First-principles data

cesium sodium gold oxide (Cs$_{2}$NaAuO) (space group P4/mmm); HSE06; computed E$_{g}$ (direct) 1.708 eV
Mg$_{2}$OS (space group Pmmn), +1.6% biaxial strain parallel to (001); PBEsol; computed E$_{g}$ (direct) 3.047 eV
Al3PSb2 (space group P3m1); GW (G0W0 from r2SCAN); computed E$_{g}$ (direct) 0.985 eV
Bi2Te2O7 (space group C2/m), +2% uniaxial strain along [100], other dimensions held; r2SCAN; computed E$_{g}$ (direct) 3.435 eV
cesium potassium calcium antimonide (CsKCa$_{2}$Sb$_{2}$) (space group P4mm); DD-r2SCANH; computed E$_{g}$ (direct) 2.599 eV
In$_{4}$P$_{3}$As (space group P3m1); HISS; computed E$_{g}$ (direct) 1.410 eV
strontium dialuminate (space group C2/c), ε$_{biax}$ = +2% in the (001) plane, all other strains zero; SCAN+rVV10; computed E$_{g}$ (direct) 4.069 eV; vs expt.: SrAl4O7 (C2/c): optical gap = 5.11 eV (powder, doped with 15% Dy3+, combustion synthesis, UV absorption)
SnCd4Se5 (space group I-4); HSEsol; computed E$_{g}$ (direct) 2.027 eV
boron nitride (space group Fmm2), at 0.5 gigapascals; GW (G0W0 from HSE06); computed E$_{g}$ (direct) 6.903 eV; vs expt.: BN (hexagonal (layered), P63/mmc): smallest direct gap = 6.42 eV (film, 300 K, photocurrent excitation spectroscopy)
aluminum telluride (Al$_{2}$Te$_{5}$) (space group Cc), in the unit cell of In$_{2}$Te$_{5}$; LDA; computed E$_{g}$ (direct) 0.833 eV
chalcopyrite CuAlS2 (space group I-42d); LDA (remark: doubtful: the result may owe much to the strain of another method's geometry); computed E$_{g}$ (direct) 1.655 eV; vs expt.: band gap = 3.5 eV (chalcopyrite, direct)
B$_{4}$PAsSb$_{2}$ (space group I-42m), +3% biaxial strain parallel to (001); HSE06; computed E$_{g}$ (direct) 1.149 eV
Rb$_{6}$Au$_{4}$BrCl (space group I4/mmm), in the unit cell of Cs$_{6}$Au$_{4}$BrCl; DD-RSH-CAM; computed E$_{g}$ (direct) 2.224 eV
strontium calcium thallium arsenide (SrCa$_{2}$Tl$_{2}$As$_{4}$) (space group C2/m); HISS; computed E$_{g}$ (direct) 0.899 eV
Y$_{2}$Se$_{2}$Te (space group Immm), in the unit cell of Sc$_{2}$Se$_{2}$Te; vdW-DF-C09; computed E$_{g}$ (direct) 0.969 eV
zinc silicon nitride (space group R-3m), [0001] axis strained by +1.5%, remaining dimensions unchanged; WC; computed E$_{g}$ (direct) 2.759 eV